Relaxed structures from a DFT study of interstitial Ar in Si2CN4 (Aea2)

They can include metastable forms and reference structures, such as a clean host or a free molecule. Learned potentials proposed many of the starting structures, and made any amorphous part.

A periodic cell (ArC12N48Si24, charge -1, net moment 1 μB), relaxed in DD-RSH-CAM:
85
Lattice="10.9346 0 0 5.4673 -6.963 -7.2743 5.4673 6.963 -7.2743" pbc="T T T"
C 10.961 0.008 -14.34
C 16.377 0.048 -14.341
C 19.136 0.025 -11.961
N 13.837 -1.157 -11.894
N 19.29 -1.156 -11.93
C 13.67 0.027 -11.916
N 13.502 1.211 -11.898
N 18.981 1.206 -11.94
Si 7.667 -4.124 -9.709
Si 10.404 -2.78 -9.703
Si 15.861 -2.81 -9.699
Si 16.933 2.833 -9.703
Si 11.476 2.864 -9.7
Si 8.736 4.176 -9.709
Si 13.135 -4.225 -9.636
Si 14.201 4.277 -9.636
N 16.221 -1.164 -9.525
N 10.695 -1.127 -9.476
C 10.909 0.045 -9.518
C 16.429 0.009 -9.516
N 11.118 1.218 -9.521
N 16.644 1.181 -9.469
N 8.909 -3.215 -8.955
N 14.363 -3.17 -8.951
N 12.973 3.224 -8.95
N 7.493 3.269 -8.954
N 11.62 -3.703 -8.936
N 17.106 -3.739 -8.936
N 10.232 3.791 -8.936
N 15.717 3.757 -8.935
Si 6.004 -4.133 -7.268
Si 11.457 -4.107 -7.281
Si 8.729 -2.797 -7.301
Si 14.2 -2.798 -7.289
N 8.344 -1.154 -7.264
C 8.202 0.028 -7.288
N 8.06 1.21 -7.261
Si 13.136 2.849 -7.288
Si 7.674 2.853 -7.3
Si 10.399 4.188 -7.268
Si 15.879 4.163 -7.281
N 13.905 -1.143 -7.07
C 13.668 0.026 -7.091
N 13.431 1.194 -7.072
N 10.716 5.833 -7.058
N 5.694 -5.777 -7.048
N 11.066 -5.734 -7.016
N 5.333 5.791 -7.024
N 7.507 -3.721 -6.506
N 12.955 -3.707 -6.512
N 10.224 -3.152 -6.514
N 15.701 -3.193 -6.518
N 6.178 3.207 -6.515
N 11.635 3.246 -6.519
N 8.896 3.779 -6.507
N 14.381 3.76 -6.513
Si 13.137 -4.123 -4.859
Si 4.931 -2.787 -4.857
Si 11.471 2.841 -4.858
Si 14.2 4.174 -4.859
Si 7.7 -4.09 -4.828
Si 10.421 -2.789 -4.84
Si 5.983 2.844 -4.841
Si 8.702 4.144 -4.828
N 10.943 -1.185 -4.655
N 5.201 -1.13 -4.66
C 11.067 0.001 -4.67
C 5.337 0.054 -4.671
N 5.465 1.239 -4.653
N 11.198 1.185 -4.655
Ar 8.202 0.023 -4.537
N 11.628 -3.779 -4.101
N 6.18 -3.702 -4.092
N 3.434 -3.185 -4.095
N 8.913 -3.121 -4.07
N 7.49 3.175 -4.068
N 12.968 3.237 -4.095
N 4.774 3.831 -4.101
N 10.223 3.756 -4.092
N 2.955 -1.143 -2.221
C 2.735 0.026 -2.241
N 2.513 1.195 -2.223
N 8.455 -1.135 -1.963
N 7.936 1.184 -1.97
C 8.215 0.03 -1.542

A periodic cell (ArC12N48Si24, charge -2), relaxed in DD-RSH-CAM with forces of up to 0.24 eV/Å left:
85
Lattice="10.9346 0 0 5.4673 -6.963 -7.2743 5.4673 6.963 -7.2743" pbc="T T T"
C 10.996 0.009 -14.352
C 16.357 0.062 -14.337
N 19.272 -1.144 -11.978
C 19.1 0.033 -11.964
N 13.518 1.232 -11.988
N 13.787 -1.144 -11.89
C 13.641 0.044 -11.949
N 18.908 1.209 -11.932
Si 7.623 -4.121 -9.716
Si 13.082 -4.114 -9.671
Si 15.83 -2.776 -9.702
Si 10.351 -2.68 -9.679
Si 16.913 2.869 -9.699
Si 8.717 4.2 -9.703
Si 14.133 4.157 -9.656
Si 11.343 2.69 -9.631
N 16.14 -1.124 -9.517
C 16.386 0.044 -9.502
N 16.616 1.212 -9.462
N 10.583 -1.092 -9.383
N 10.863 1.188 -9.261
N 8.889 -3.313 -8.962
N 7.441 3.338 -8.963
N 10.222 3.877 -8.955
N 11.599 -3.682 -8.938
N 17.064 -3.7 -8.942
N 14.336 -3.174 -8.937
C 10.255 0.078 -8.935
N 12.919 3.168 -8.942
N 15.66 3.773 -8.936
C 8.994 0.114 -7.889
N 8.515 1.283 -7.586
Si 8.737 -2.648 -7.369
N 8.55 -1.027 -7.44
Si 7.794 2.717 -7.37
Si 6.009 -4.093 -7.27
Si 11.411 -4.072 -7.28
Si 14.175 -2.797 -7.267
Si 13.112 2.836 -7.277
Si 15.916 4.124 -7.269
Si 10.372 4.198 -7.284
N 5.725 -5.773 -7.068
N 11.078 -5.724 -7.063
C 13.647 0.023 -7.057
N 5.335 5.79 -7.058
N 13.875 -1.148 -7.049
N 13.437 1.194 -7.005
N 10.702 5.848 -7.017
N 12.93 -3.718 -6.516
N 7.482 -3.609 -6.513
N 10.194 -3.151 -6.503
N 15.669 -3.21 -6.505
N 6.206 3.119 -6.547
N 11.623 3.277 -6.515
N 8.88 3.803 -6.513
N 14.382 3.763 -6.526
Si 7.641 -4.074 -4.854
Si 13.099 -4.112 -4.851
Ar 8.152 0.094 -4.885
Si 5.958 2.83 -4.857
Si 11.441 2.868 -4.864
Si 8.679 4.169 -4.859
Si 14.198 4.178 -4.863
Si 4.919 -2.827 -4.83
Si 10.376 -2.774 -4.849
C 11.003 0.025 -4.656
N 11.141 1.209 -4.666
N 5.215 -1.158 -4.647
N 10.864 -1.16 -4.597
C 5.328 0.029 -4.639
N 5.443 1.22 -4.586
N 6.122 -3.794 -4.064
N 11.586 -3.755 -4.103
N 3.398 -3.177 -4.095
N 8.862 -3.117 -4.067
N 7.476 3.18 -4.083
N 12.942 3.255 -4.107
N 4.769 3.848 -4.111
N 10.195 3.79 -4.093
N 2.976 -1.106 -2.252
C 2.645 0.033 -2.284
N 2.301 1.171 -2.284
N 8.338 -1.157 -2.054
C 8.14 0.022 -2.074
N 7.944 1.201 -2.062

A periodic cell (ArC12N48Si24, charge -3, net moment 1 μB), relaxed in DD-RSH-CAM with forces of up to 0.13 eV/Å left:
85
Lattice="10.9346 0 0 5.4673 -6.963 -7.2743 5.4673 6.963 -7.2743" pbc="T T T"
C 10.938 0.048 -14.291
N 19.287 -1.162 -11.913
N 13.846 -1.13 -11.871
C 19.11 0.017 -11.922
C 13.692 0.058 -11.915
N 13.524 1.243 -11.901
N 18.947 1.198 -11.872
Si 7.669 -4.218 -9.68
Si 10.377 -2.79 -9.695
Si 15.856 -2.806 -9.682
Si 11.458 2.849 -9.692
Si 16.889 2.887 -9.663
Si 8.715 4.248 -9.683
Si 13.106 -4.23 -9.621
C 10.887 0.032 -9.552
N 11.161 1.188 -9.551
Si 14.096 4.356 -9.583
N 10.608 -1.123 -9.521
N 16.164 -1.132 -9.496
C 16.347 0.049 -9.479
N 16.525 1.229 -9.419
N 8.885 -3.203 -8.954
N 17.1 -3.713 -8.922
N 11.627 -3.632 -8.935
N 14.361 -3.207 -8.932
N 12.975 3.15 -8.949
N 7.472 3.257 -8.948
N 10.199 3.718 -8.947
N 15.673 3.865 -8.919
N 11.265 5.737 -7.396
Si 11.487 -4.263 -7.319
Si 6.007 -4.103 -7.261
Si 8.76 -2.821 -7.294
Si 14.178 -2.822 -7.27
Si 13.13 2.835 -7.273
Si 7.724 2.901 -7.296
Si 15.874 4.199 -7.253
Si 10.53 4.296 -7.336
N 11.304 -5.888 -7.221
N 8.478 -1.131 -7.212
C 8.272 0.046 -7.237
N 8.066 1.223 -7.211
N 13.861 -1.164 -7.092
C 13.675 0.013 -7.078
N 5.658 -5.739 -6.988
N 13.495 1.189 -7.03
N 5.276 5.835 -6.966
N 7.491 -3.67 -6.484
N 12.952 -3.722 -6.487
N 10.224 -3.281 -6.503
N 15.694 -3.17 -6.508
N 11.63 3.185 -6.51
N 6.202 3.252 -6.512
N 8.955 3.848 -6.523
N 14.379 3.758 -6.499
Si 10.403 -2.811 -4.852
Si 11.47 2.83 -4.851
Si 7.694 -4.053 -4.813
Si 13.115 -4.118 -4.833
Si 4.905 -2.785 -4.839
Si 5.998 2.856 -4.845
Si 8.733 4.167 -4.845
Si 14.18 4.155 -4.84
N 10.926 -1.195 -4.75
N 5.204 -1.124 -4.662
C 11.055 -0.01 -4.687
C 5.34 0.059 -4.678
N 5.498 1.242 -4.688
N 11.162 1.176 -4.614
Ar 8.212 0.017 -4.477
N 11.602 -3.767 -4.067
N 6.164 -3.702 -4.086
N 3.413 -3.179 -4.088
N 7.514 3.173 -4.071
N 12.963 3.214 -4.08
N 4.771 3.817 -4.1
N 10.237 3.776 -4.079
N 8.881 -3.056 -4.037
C 2.736 0.02 -2.541
N 2.944 -1.137 -2.062
N 2.465 1.165 -2.057
N 7.847 1.168 -1.918
N 8.128 -1.132 -1.824
C 7.526 -0.016 -1.487
C 6.268 -0.058 -0.426

A periodic cell (ArC12N48Si24, charge -4), relaxed in DD-RSH-CAM:
85
Lattice="10.9346 0 0 5.4673 -6.963 -7.2743 5.4673 6.963 -7.2743" pbc="T T T"
C 10.869 0.003 -14.319
C 17.104 -0.009 -13.735
C 18.33 -0.036 -12.651
N 18.835 -1.187 -12.36
N 18.74 1.086 -12.141
N 13.826 -1.145 -11.691
C 13.619 0.031 -11.73
N 13.403 1.207 -11.722
N 10.164 -3.001 -11.389
Si 7.817 -4.247 -9.79
Si 8.776 4.3 -9.773
Si 13.106 -4.122 -9.685
Si 15.94 -2.865 -9.682
Si 10.377 -2.758 -9.697
Si 16.998 2.849 -9.678
Si 11.42 2.929 -9.659
Si 14.218 4.155 -9.667
N 16.309 -1.198 -9.479
C 16.511 -0.018 -9.487
C 10.889 0.083 -9.464
N 11.069 1.263 -9.472
N 10.724 -1.1 -9.401
N 16.701 1.165 -9.448
N 17.164 -3.857 -8.946
N 11.619 -3.719 -8.919
N 8.887 -3.153 -8.915
N 14.404 -3.217 -8.94
N 12.964 3.238 -8.926
N 7.527 3.339 -8.901
N 15.715 3.734 -8.918
N 10.248 3.893 -8.874
Si 6.002 -4.145 -7.257
Si 8.735 -2.808 -7.252
Si 14.24 -2.79 -7.275
Si 13.112 2.836 -7.257
Ar 8.391 -6.814 -7.248
Si 11.499 -4.207 -7.227
N 13.989 -1.121 -7.185
Si 7.706 2.913 -7.237
Si 15.877 4.107 -7.238
Si 10.494 4.354 -7.187
C 13.709 0.031 -7.145
C 8.239 0.051 -7.058
N 8.109 1.24 -7.077
N 13.42 1.183 -7.096
N 16.19 5.782 -7.059
N 5.555 -5.774 -7
N 8.388 -1.139 -7.014
N 11.305 -5.805 -6.928
N 11.063 5.825 -6.784
N 7.507 -3.769 -6.474
N 12.974 -3.61 -6.514
N 10.231 -3.213 -6.493
N 15.743 -3.144 -6.512
N 11.595 3.139 -6.526
N 6.166 3.176 -6.467
N 14.384 3.709 -6.522
N 8.909 3.894 -6.464
Si 13.129 -4.248 -4.897
Si 14.057 4.323 -4.911
Si 7.638 -4.103 -4.787
Si 10.421 -2.823 -4.834
Si 4.885 -2.691 -4.802
Si 5.833 2.742 -4.763
Si 11.46 2.85 -4.848
Si 8.685 4.17 -4.787
N 10.725 -1.16 -4.652
N 5.114 -1.077 -4.55
C 10.939 0.014 -4.634
N 11.131 1.188 -4.589
N 5.372 1.216 -4.414
N 6.163 -3.653 -4.052
N 11.644 -3.73 -4.062
N 3.449 -3.366 -4.085
N 8.909 -3.184 -4.063
C 4.78 0.09 -4.084
N 7.433 3.206 -4.072
N 12.914 3.297 -4.096
N 10.198 3.74 -4.064
C 3.526 0.105 -3.027
N 3.051 1.266 -2.699
N 3.073 -1.039 -2.601
N 8.461 -1.152 -2.185
C 8.214 0.017 -2.211
N 8.002 1.188 -2.202

A periodic cell (ArC12N48Si24, charge -2), relaxed in r2SCAN with forces of up to 0.35 eV/Å left:
85
Lattice="10.9346 0 0 5.4673 -6.963 -7.2743 5.4673 6.963 -7.2743" pbc="T T T"
C 11.013 0.001 -14.332
C 16.338 0.061 -14.32
N 13.57 1.255 -11.971
N 13.771 -1.156 -11.864
N 19.234 -1.166 -11.944
C 13.658 0.049 -11.934
C 19.093 0.029 -11.939
N 18.929 1.222 -11.897
Si 7.622 -4.125 -9.729
Si 13.081 -4.115 -9.681
Si 15.83 -2.778 -9.713
Si 10.36 -2.681 -9.693
Si 11.353 2.692 -9.656
Si 16.911 2.872 -9.714
Si 8.723 4.186 -9.719
Si 14.132 4.162 -9.672
N 16.171 -1.142 -9.486
C 16.383 0.045 -9.48
N 10.636 -1.103 -9.371
N 16.579 1.232 -9.43
N 10.879 1.193 -9.257
N 11.585 -3.71 -8.958
N 17.052 -3.724 -8.961
N 8.884 -3.297 -8.989
N 14.325 -3.153 -8.959
N 12.932 3.146 -8.969
N 7.451 3.314 -8.988
N 15.669 3.804 -8.966
N 10.241 3.895 -8.98
C 10.278 0.074 -8.92
C 9.001 0.119 -7.884
N 8.556 1.31 -7.577
Si 8.732 -2.638 -7.39
N 8.503 -1.019 -7.444
Si 7.782 2.721 -7.379
Si 6.014 -4.094 -7.28
Si 11.405 -4.071 -7.291
Si 14.173 -2.799 -7.281
Si 13.115 2.841 -7.295
Si 15.92 4.116 -7.288
Si 10.365 4.194 -7.299
N 5.713 -5.763 -7.038
N 11.029 -5.706 -7.04
N 13.836 -1.166 -7.017
C 13.638 0.023 -7.033
N 13.457 1.213 -6.969
N 5.382 5.764 -7.03
N 10.712 5.83 -6.984
N 6.191 3.083 -6.564
N 12.939 -3.747 -6.54
N 7.497 -3.613 -6.539
N 15.676 -3.195 -6.529
N 10.199 -3.118 -6.53
N 11.614 3.259 -6.541
N 8.859 3.826 -6.535
N 14.373 3.791 -6.55
Si 7.643 -4.069 -4.874
Si 13.087 -4.114 -4.866
Si 10.373 -2.768 -4.867
Ar 8.152 0.105 -4.878
Si 5.956 2.827 -4.865
Si 11.441 2.873 -4.881
Si 8.68 4.167 -4.871
Si 14.197 4.175 -4.877
Si 4.913 -2.831 -4.845
N 5.234 -1.173 -4.617
N 10.907 -1.176 -4.573
C 5.313 0.031 -4.614
C 11.017 0.026 -4.64
N 11.121 1.226 -4.639
N 5.4 1.237 -4.549
N 6.116 -3.813 -4.093
N 11.563 -3.78 -4.127
N 3.38 -3.159 -4.122
N 8.846 -3.08 -4.094
N 7.488 3.153 -4.102
N 12.956 3.225 -4.128
N 10.208 3.813 -4.112
N 4.78 3.872 -4.133
C 2.64 0.023 -2.259
N 2.941 -1.137 -2.219
N 2.321 1.181 -2.247
N 8.301 -1.175 -2.005
C 8.135 0.023 -2.031
N 7.969 1.221 -2.014

A periodic cell (ArC12N48Si24, charge -4), relaxed in r2SCAN with forces of up to 0.16 eV/Å left:
85
Lattice="10.9346 0 0 5.4673 -6.963 -7.2743 5.4673 6.963 -7.2743" pbc="T T T"
C 10.856 0.002 -14.297
C 17.087 -0.005 -13.722
C 18.319 -0.042 -12.631
N 18.798 -1.213 -12.333
N 18.769 1.077 -12.109
C 13.63 0.032 -11.691
N 13.44 1.227 -11.679
N 13.814 -1.162 -11.644
N 10.188 -2.984 -11.409
Si 7.811 -4.249 -9.79
Si 8.768 4.304 -9.797
Si 13.104 -4.116 -9.699
Si 15.941 -2.872 -9.69
Si 10.372 -2.759 -9.708
Si 17.002 2.849 -9.692
Si 11.412 2.932 -9.678
Si 14.215 4.151 -9.682
N 16.352 -1.222 -9.452
C 16.526 -0.023 -9.467
N 10.743 -1.116 -9.364
C 10.881 0.084 -9.443
N 16.69 1.177 -9.418
N 11.032 1.283 -9.447
N 17.151 -3.89 -8.963
N 14.392 -3.193 -8.96
N 11.609 -3.731 -8.935
N 8.866 -3.122 -8.937
N 12.966 3.216 -8.949
N 7.539 3.33 -8.926
N 15.721 3.749 -8.939
N 10.25 3.92 -8.902
Si 5.999 -4.15 -7.266
Si 8.728 -2.806 -7.266
Si 14.243 -2.793 -7.285
Si 13.103 2.845 -7.27
Si 7.708 2.918 -7.256
Si 15.879 4.101 -7.251
Ar 8.357 -6.828 -7.226
Si 11.487 -4.204 -7.24
N 13.966 -1.134 -7.156
Si 10.473 4.357 -7.208
C 13.713 0.037 -7.121
N 13.453 1.209 -7.06
N 8.15 1.263 -7.059
N 5.514 -5.759 -6.962
N 8.359 -1.151 -6.983
C 8.244 0.055 -7.04
N 16.211 5.764 -7.034
N 11.263 -5.796 -6.922
N 11.059 5.815 -6.779
N 11.57 3.123 -6.555
N 7.518 -3.798 -6.496
N 12.98 -3.633 -6.536
N 10.236 -3.188 -6.515
N 15.757 -3.12 -6.533
N 6.161 3.15 -6.489
N 14.375 3.728 -6.541
N 8.888 3.925 -6.484
Si 13.132 -4.258 -4.911
Si 11.462 2.856 -4.866
Si 14.07 4.316 -4.912
Si 7.644 -4.102 -4.801
Si 10.425 -2.823 -4.849
Si 4.893 -2.695 -4.818
Si 5.851 2.743 -4.778
Si 8.692 4.174 -4.797
N 10.758 -1.173 -4.634
C 10.944 0.019 -4.618
N 11.107 1.211 -4.556
N 5.155 -1.089 -4.547
N 5.393 1.22 -4.408
N 11.636 -3.756 -4.085
N 6.157 -3.677 -4.078
N 3.444 -3.359 -4.112
N 8.901 -3.154 -4.088
C 4.802 0.085 -4.073
N 7.453 3.185 -4.096
N 12.93 3.268 -4.114
N 10.213 3.764 -4.082
C 3.532 0.103 -3.025
N 3.096 1.285 -2.677
N 3.02 -1.039 -2.612
N 8.43 -1.168 -2.152
C 8.208 0.019 -2.186
N 8.022 1.208 -2.167

A periodic cell (ArC12N48Si24, charge -3, atomic moments summing to 0.5 μB), relaxed in r2SCAN:
85
Lattice="10.9346 0 0 5.4673 -6.963 -7.2743 5.4673 6.963 -7.2743" pbc="T T T"
C 16.529 -0.019 -14.37
C 21.718 0.067 -14.35
Ar 13.654 0.025 -14.182
C 19.14 0.015 -12.225
N 19.349 -1.145 -11.727
N 18.867 1.162 -11.72
N 13.36 1.185 -11.593
N 13.629 -1.126 -11.509
C 13.02 -0.008 -11.16
C 11.754 -0.067 -10.1
Si 10.523 -2.678 -9.76
N 11.312 -1.256 -9.791
Si 11.483 2.687 -9.756
Si 7.724 -4.057 -9.736
Si 13.128 -4.122 -9.716
Si 15.873 -2.761 -9.691
Si 16.939 2.867 -9.698
Si 8.764 4.134 -9.74
Si 14.171 4.141 -9.71
N 11.265 1.057 -9.615
C 16.397 0.053 -9.407
N 16.561 1.247 -9.373
N 16.229 -1.141 -9.343
N 11.609 -3.82 -8.958
N 17.127 -3.731 -8.96
N 8.942 -3.092 -8.964
N 15.7 3.827 -8.957
N 14.366 -3.181 -8.946
N 12.958 3.214 -8.932
N 7.495 3.288 -8.927
N 10.229 3.675 -8.95
Si 5.996 -4.101 -7.283
Si 11.466 -4.145 -7.287
Si 8.732 -2.794 -7.28
Si 14.175 -2.812 -7.279
Si 13.112 2.84 -7.269
Si 7.694 2.92 -7.25
Si 10.403 4.142 -7.296
Si 15.836 4.181 -7.278
N 10.968 5.743 -7.184
N 5.448 -5.696 -7.084
N 16.16 5.829 -7.051
N 11.122 -5.782 -6.988
N 13.758 -1.187 -7.03
N 8.352 -1.143 -6.987
C 13.629 0.012 -7.045
C 8.227 0.063 -7.048
N 13.512 1.211 -6.982
N 8.09 1.266 -7.035
N 15.717 -3.108 -6.554
N 7.523 -3.811 -6.519
N 12.974 -3.785 -6.53
N 10.248 -3.166 -6.527
N 6.154 3.245 -6.532
N 11.586 3.16 -6.514
N 14.333 3.807 -6.535
N 8.875 3.936 -6.483
Si 4.903 -2.792 -4.865
Si 6.001 2.854 -4.855
Si 7.643 -4.226 -4.79
Si 13.127 -4.226 -4.847
Si 10.387 -2.803 -4.849
Si 11.422 2.89 -4.825
Si 14.188 4.242 -4.847
Si 8.648 4.364 -4.751
C 5.423 0.032 -4.68
N 5.699 1.201 -4.671
N 5.14 -1.135 -4.639
N 10.72 -1.141 -4.629
C 10.878 0.056 -4.604
N 11.029 1.253 -4.518
N 6.145 -3.656 -4.11
N 11.62 -3.729 -4.093
N 3.404 -3.202 -4.133
N 8.88 -3.179 -4.109
N 7.532 3.139 -4.127
N 12.95 3.245 -4.123
N 4.739 3.728 -4.112
N 10.225 3.897 -4.094
N 3.016 -1.144 -2.363
C 2.825 0.048 -2.402
N 2.638 1.242 -2.363
N 8.34 -1.179 -2.228
C 8.199 0.017 -2.214
N 8.061 1.212 -2.15
